PBE gives Fe3CoNi8 [P2/m] (-1.5% biaxial strain in the (010) plane) a mean density of states in a window of roughly ±0.4 eV centred on E_F of 0.743 states/eV per atom, a spin polarisation of the electronic states near the Fermi level of -52.85 % and a maximum site-projected spin moment of 2.832 Bohr magnetons. PBEsol predicts that Hf2TaC3 [C2/m] (C2/m ordered phase, 50% dissimilar pairs) has a mean density of states in a window of roughly ±0.4 eV centred on E_F of 0.219 states/eV per atom. Experimentally, MnSe2 (pyrite, Pa-3) has an ordered moment of 5 μB (for Mn). PBE+rVV10L gives manganese diselenide [Fd-3m] a mean density of states in a window of roughly ±0.4 eV centred on E_F of 0.392 states/eV per atom, a spin polarisation of the electronic states near the Fermi level of -3.96 % and a maximum site-projected spin moment of 2.988 Bohr magnetons. PBEsol predicts that nickel diarsenide [Pa-3] (same cell size and shape as PtAs2) has a mean density of states in a window of roughly ±0.4 eV centred on E_F of 0.422 states/eV per atom. Measurements on unstrained CuMnSb (F-43m) find an ordered moment of 3.4 μB (for Mn, 10 K, time-of-flight neutron powder diffraction refinement). PBE gives CuMnSb [I-4m2] (-4.5% strain applied along the [100] axis) a mean density of states in a window of roughly ±0.4 eV centred on E_F of 0.337 states/eV per atom and a maximum site-projected spin moment of 4.294 Bohr magnetons. PBEsol predicts that Si3C2Ge [Pm] has a mean density of states in a window of roughly ±0.4 eV centred on E_F of 0.128 states/eV per atom. PBEsol predicts that WMo2N3 [P-6m2] has a mean density of states in a window of roughly ±0.4 eV centred on E_F of 0.459 states/eV per atom. vdW-DF gives WFeCo2P2 [Pmc2_1] a mean density of states in a window of roughly ±0.4 eV centred on E_F of 0.749 states/eV per atom, a spin polarisation of the electronic states near the Fermi level of -11.23 % and a maximum site-projected spin moment of 2.026 Bohr magnetons. PBE predicts that ZrV3O8 [C2/m] (-1% strain applied along the [010] axis) has a mean density of states in a window of roughly ±0.4 eV centred on E_F of 0.523 states/eV per atom, a spin polarisation of the electronic states near the Fermi level of 96.52 %, a maximum site-projected spin moment of 1.065 Bohr magnetons, a ΔE vs. the undeformed cell of 0.620 meV/atom and a uniaxial normal stress (compression negative) of -2.377 GPa. LDA gives Cr5B2Si [I4/mcm] (same cell size and shape as V5B2Si) a mean density of states in a window of roughly ±0.4 eV centred on E_F of 1.162 states/eV per atom. LDA predicts that Ti8C5 [R-3m] (ε_biax = -0.75% in the (0001) plane) has a mean density of states in a window of roughly ±0.4 eV centred on E_F of 0.514 states/eV per atom. MS2 gives orthorhombic tungsten ditelluride a mean density of states in a window of roughly ±0.4 eV centred on E_F of 0.249 states/eV per atom.